First-principles data

DFT (PBEsol) run on Ta5V5Ru2 in Pmmm, periodic 1/1 multilayer finished: computed energy gap = 0.00 eV
GW (G0W0@PBEsol) run on BiInO3 in P63/mmc finished: computed energy gap = 1.85 eV
DFT-LDA run on TiBr2I2 in Cmmm finished: computed energy gap = 0.16 eV
HISS run on MgCoNiIn in F-43m finished: computed energy gap = 0.00 eV
DFT-LDA run on Mg4Ag6InHg in P2/m, periodic 1/1 multilayer finished: computed energy gap = 0.00 eV
vdW-DF3-opt1 run on SrPt3B in P4mm finished: computed energy gap = 0.00 eV
HSE06 hybrid DFT run on Ti3Te in Cmcm finished: computed energy gap = 0.00 eV
HSE06 hybrid DFT run on ordered Si0.5Ge0.5S2 in Pc, periodic 2/2 multilayer finished: computed energy gap = 3.94 eV
N12-SX run on Sc2Se3, sheet, two layers, parallel, Se over Sc finished: computed energy gap = 2.22 eV
PBEsol+SOC run on Ag2CuNi in Cmmm, 1 + 1 superlattice finished: computed energy gap = 0.00 eV
HSE06 hybrid DFT run on YZnAsO in P4/nmm finished: computed energy gap = 1.84 eV [lab value: band gap = 1.9 eV (optical)]
DFT (PBEsol) run on NbPtGe in Pnma finished: computed energy gap = 0.00 eV [lab value: band gap = 0 eV (metallic, no gap)]